{"compound": "YNi2Al3", "space_group": "Cmcm, orthorhombic", "method": "r2SCAN", "imaginary part of the dielectric constant due to interband transitions at 3 eV": 14, "imaginary part of the dielectric constant due to interband transitions at 5 eV": 9.7}
{"compound": "Y3Co2Si3", "space_group": "Cmcm", "method": "r2SCAN", "density of states at the Fermi level [per eV per atom]": 0.32}
{"compound": "K2UGeO6", "space_group": "P4_2/m, tetragonal", "method": "r2SCAN", "electric field gradient Vzz at U [×10²¹ V/m²]": 83.1, "ηQ(U)": 0.56, "electric field gradient Vzz at Ge [×10²¹ V/m²]": 3.25, "ηQ(Ge)": 0.00, "Ge NQCC (absolute value) [MHz]": 15.4, "highest Ge NQR frequency [MHz]": 2.57}
{"compound": "Ti2VPtN", "space_group": "P4/mmm, tetragonal", "method": "r2SCAN", "atomic volume [Å³ per atom]": 13.2}
{"compound": "C18H20CuN2O4", "space_group": "P-1, triclinic", "method": "r2SCAN+rVV10", "shear modulus μ [GPa]": 5.4, "Young modulus [GPa]": 14.4, "Poisson's ratio": 0.32, "mass density [g/cm^3]": 1.68, "bulk modulus [GPa]": 12.7, "AU": 5.0}
{"compound": "Ta4Nb3Fe", "space_group": "P4/mmm", "method": "r2SCAN", "reflectance at 450 nm [%]": 51, "reflectance at 550 nm [%]": 55, "reflectance at 633 nm [%]": 61, "reflectance at 650 nm [%]": 62}
{"compound": "AgCdCl6", "space_group": "P-1", "method": "r2SCAN+rVV10", "dNN(Cl–Cl) [Å]": 1.99, "shortest Ag–Cl distance [Å]": 2.46, "shortest Cd–Cl distance [Å]": 2.59}
{"compound": "Ba2MnZrS6", "space_group": "P2_1/c, monoclinic", "method": "r2SCAN", "d ln M/d ln V": 1.27, "bulk modulus [GPa]": 66.8}
{"compound": "Co2Ni5Pt2", "space_group": "C2/m, monoclinic", "method": "r2SCAN", "electronic density of states N(EF) with SO coupling [per eV per atom]": 0.94, "cohesive energy with SOC [eV/atom]": 4.76}
{"compound": "In2AsSe", "space_group": "P4/mmm, tetragonal", "method": "r2SCAN", "theoretical E_gap [eV]": 0.00}
{"compound": "Sr2CrReO6", "space_group": "Fm-3m", "method": "r2SCAN+U", "bulk modulus [GPa]": 187, "expt.": "bulk modulus = 170 GPa (powder, 295 K, energy-dispersive synchrotron XRD in a diamond anvil cell)"}
{"compound": "Tm5In3", "space_group": "P6_3/mcm, hexagonal", "method": "r2SCAN", "atomic volume [Å³ per atom]": 27.6}
{"compound": "Zr3Zn2Al", "space_group": "Cmmm, orthorhombic", "method": "r2SCAN", "average interband contribution to Im(ε) in the 800–2500 nm range": 27}
{"compound": "C20H19N", "space_group": "P-1, triclinic", "method": "HSE06", "theoretical E_gap [eV]": 3.99}
{"compound": "BaIr6In12", "space_group": "R-3m", "method": "r2SCAN", "spectral width of the indefinite-permittivity range [eV]": 0.00, "average interband contribution to Im(ε) in the 800–2500 nm range": 33}
{"compound": "NaBeCrSe3", "space_group": "Cmcm, orthorhombic", "method": "r2SCAN shifted to the HSE06 gap", "long-wavelength index of refraction": 2.72, "clamped-ion dielectric permittivity ε(∞)": 7.38, "n(589 nm)": 2.95, "zero-frequency electronic birefringence Δn(0)": 0.400, "refractive-index anisotropy at 589 nm": 0.410, "photon energy at which the direct absorption coefficient reaches 1 μm⁻¹ [eV]": 1.74}